LDA gives Hf2 O6 Ti1 (P-3m1) a m_e* of 1.79 m₀. SCAN gives In1 N4 Sc1 Y2 (R3m) a calculated min. direct gap of 1.935 eV. PET-OMat-S (machine-learned potential) gives TiWTaC3 (C2/c) a largest normal-mode wavenumber at the simulation cell's Brillouin-zone center of 705.2 1/cm and an energy relative to the Imm2 ordering of 0.597 meV per atom. rev-vdW-DF2 gives C3 Nb4 Ta2 (P-3m1) (uniaxial strain ε = -1.5% along [1-100]) (remark: doubtful: the cells may differ in a second way, such as a distortion that only some of them made, so their differences needn't come from the stated change) an atomic volume of 14.0 A^3/atom. GGA-PBEsol predicts that MgGdGa (P-62m) has an atomic volume of 22.3 A^3/atom. r²SCAN predicts that ordered Sn0.1Si0.4Ge0.5 (I-4) has an atomic volume of 22.5 A^3/atom. Experiment gives Fe3 Ga1 (Pm-3m) a volume of 12.67 Å³/atom (diffraction). GGA-PBEsol predicts that Fe3 Ga1 (I4/mmm) (remark: not the ground state) has an atomic volume of 11.4 A^3/atom. PET-OMAD-S (machine-learned potential) predicts that Ge1 O6 Si2 (C2) (uniaxial strain ε = +1% along [001]) has a minimum optical phonon frequency ω_min at the Γ point (imaginary modes negative) of 119.7 1/cm.